First-principles data

## Sc4B [Cmcm]
r2SCAN meta-GGA results
magnetization M: 0.00 μ_B/atom

## V2CuSn [P4/nmm]
r2SCAN meta-GGA results
mass density: 7.54 g/cm3
E_compound − E_competing phases: 120 meV atom⁻¹
crystal binding energy relative to isolated atoms: 4.13 eV atom⁻¹
N(EF): 0.15 per eV per atom

## Mg3IrO6 [Ia-3]
HSE06 hybrid DFT results
calculated VBM–CBM gap: 1.94 eV

## CsPaSe3 [Pm-3m]
HSEsol results
calculated minimum direct band gap: 1.61 eV
mass density: 6.17 g/cm3
E_compound − E_competing phases: -32 meV atom⁻¹

## Cu2CrVO4 [P2/m]
r2SCAN meta-GGA results
mass density: 5.56 g/cm3
E_compound − E_competing phases: 68 meV atom⁻¹
crystal binding energy relative to isolated atoms: 5.22 eV atom⁻¹

## NbAuSn2 [P-1]
r2SCAN meta-GGA results
atomic volume: 21.6 Å^3/atom

## CeFeAl3Si [Cmcm], spin-restricted
r2SCAN meta-GGA results
atomic volume: 16.9 Å^3/atom

## CoHfSnO6 [Pna2_1]
r²SCAN+U+rVV10 results
atomic volume: 10.7 Å^3/atom

## HfGeF8 [Cmmm]
r²SCAN+rVV10 results
mass density: 5.67 g/cm3
crystal binding energy relative to isolated atoms: 5.06 eV atom⁻¹

## P2S7 [P-1]
HSE06 hybrid DFT results
calculated minimum direct band gap: 2.83 eV

## AcMnN2 [I-42d]
r2SCAN meta-GGA results
maximum atomic magnetic moment μ_max: 2.87 μ_B
saturation magnetic polarisation Js: 0.00 T
unsigned degree of spin polarisation at EF: 0.00 %
E(lowest non-FM order) − E(FM): -122 meV per magnetic atom

## Sr2Y2CP2 [R-3m]
r2SCAN meta-GGA results
maximum atomic magnetic moment μ_max: 0.59 μ_B
saturation magnetic polarisation Js: 0.00 T
unsigned degree of spin polarisation at EF: 0.00 %
E(lowest non-FM order) − E(FM): -8 meV per magnetic atom

## hexagonal DyFeO3 [P6_3cm]
HSE06 hybrid DFT results
remark: 4f levels left out
calculated VBM–CBM gap: 3.05 eV
experiment: DyFeO3 (Pnma): band gap = 2.1 eV (nanostructure)

## MgBe2H6 [C2/c]
r²SCANh results
atomic volume: 9.0 Å^3/atom

## AlPO4 [Cmcm]
r2SCAN meta-GGA results
G-modulus: 81 GPa
modulus of elasticity in tension: 186 GPa
experiment: AlPO4 (berlinite, P3121): shear modulus = 33 GPa (single crystal, 298 K, isotropic average)

## FeCoGe2 [P-3m1]
r2SCAN meta-GGA results
heat of formation: 0.05 eV atom⁻¹